Calculated properties

NiPt₈ in I4/mmm, (411) slab / r²SCAN / work function Φ: 5.4 eV
orthorhombic Co₂Si / OFR2 / ΔE_f: -0.4 eV/atom; vs experimental value: formation enthalpy -115 kJ/mol (298 K)
Cs₃Co₂F₉ in C2/c, (010) slab / r²SCAN / specific surface energy: 0.2 J/m^2
hexagonal FeGe, (0001) slab / r²SCAN / specific surface energy: 1.1 J/m^2
NbRh in P4/mmm / r²SCAN+rVV10 / average volume per atom: 16 Å3/atom; vs experimental value: volume 15.38 Å³/atom (diffraction)
MgV2O5 in Cmcm / G0W0@HSE06 / G0W0/HSE06 lowest spin-allowed direct bandgap: 4.76 eV / spin splitting of the conduction band edge (HSE06+G0W0): 0.00 eV / bandgap from single-shot GW on top of HSE06: 4.74 eV / exchange splitting of the valence band maximum from G0W0 on top of HSE06: 0.00 eV
Li₂B₂O₄(OH)₄ in P2₁/c / r²SCAN+rVV10 / rigidity modulus: 25 GPa / E: 63 GPa
BaY₂Si₂O₇F₂ in P-1 / HSE / theoretical E_gap: 6.9 eV
Al₅Sb₃Te₃ in Pmm2 / the RPA on formation and cohesion (on r²SCAN's orbitals) / RPA cohesive energy: 3.27 eV/atom / ΔE_f^RPA: -0.46 eV/atom
Sc₄FeAl₃ in Im-3m, (110) slab / r²SCAN / specific surface energy: 1.4 J/m^2
Li₂CaI₄ in Cmmm / derived from diffusion Monte Carlo on cohesion (with LDA's fixed nodes) and from the RPA on formation and cohesion (on r²SCAN's orbitals) / RPA underestimate of E_coh: 0.20 eV/atom
orthorhombic BaSi₂ in Pnma, (010) slab / r²SCAN / specific surface energy: 0.5 J/m^2
CaMo2O4 in Fd-3m / PBEsol+DMFT at 600 K, paramagnetic / max. local √⟨m_z²⟩ (DMFT): 2.89 μB / max. long-lived local moment m_z (DMFT, PM phase): 2.71 μB / PM-phase electronic gap within DMFT: 1.48 eV
Mg₂Si₅N₈ in Cc, (110) slab / r²SCAN+rVV10 / specific surface energy: 2.3 J/m^2
hexagonal GeSb2Te4 in R-3m / r²SCAN+rVV10 / bulk modulus: 34 GPa
CoTe₂O₅ in Pnma / r²SCAN+U / total magnetic moment per atom: 0.0 μB/atom
chalcopyrite CdGeP₂ in I-42d / r²SCAN / calculated density: 4.56 g/cc / signed distance to the hull of all other phases (positive above): -18 meV/atom / atomisation energy per atom: 3.10 eV/atom; vs experimental value: density 4.48 g/cm³ (chalcopyrite)
ZnBeSi₂N₄ in Pc, (210) slab / r²SCAN / specific surface energy: 2.3 J/m^2
LiMgSbO₄ in Imma / the RPA on formation and cohesion (on r²SCAN's orbitals) / RPA cohesive energy: 4.41 eV/atom / ΔE_f^RPA: -2.21 eV/atom
Pr2Fe2Si2C in C2/m / r²SCAN (remark: 4f moments left out) / maximum local magnetic moment: 1.64 μB / volume magnetization μ_0M: 0.00 T / magnitude of the spin polarization at the Fermi level: 0.00 % / lowest energy among non-FM spin configurations, referenced to FM: -77 meV per magnetic atom
NbVGaC in P-3m1 / r²SCAN / ΔE_f: -0.6 eV/atom
ScTi3N4 in R-3m / r²SCAN / total magnetic moment per atom: 0.0 μB/atom
Sb in I-43m / HSE / theoretical E_gap: 1.4 eV; vs experimental value: Sb (amorphous): band gap 0.1 eV
SrPbMnS₄ in Fdd2 / r²SCAN+rVV10 / bulk modulus: 39 GPa
pyrite CuS₂ / r²SCAN / average volume per atom: 16 Å3/atom; vs experimental value: volume 16.17 Å³/atom (diffraction)
Hf₂NiGa₃ in Cm, (010) slab, nonmagnetic calculation / r²SCAN / specific surface energy: 1.8 J/m^2
SmMgTl in P-62m / r²SCAN+rVV10 / calculated density: 8.09 g/cc / signed distance to the hull of all other phases (positive above): -125 meV/atom / DOS at E_F: 0.10 per eV per atom
RbSrCl3 in Pm-3m, (100) surface / r²SCAN+rVV10 / specific surface energy: 0.2 J/m^2
Ca3LaCr2Ti2O12 in P1 / HSE / maximum local magnetic moment: 2.38 μB / volume magnetization μ_0M: 0.00 T / lowest energy among non-FM spin configurations, referenced to FM: -10 meV per magnetic atom
ScCuSi in P-62m / r²SCAN / total magnetic moment per atom: 0.0 μB/atom
LaPt6B2 in R-3m / r²SCAN / rigidity modulus: 51.9 GPa / E: 143 GPa
Sc6MnAs2 in P-62m / r²SCAN / rigidity modulus: 49 GPa / E: 122 GPa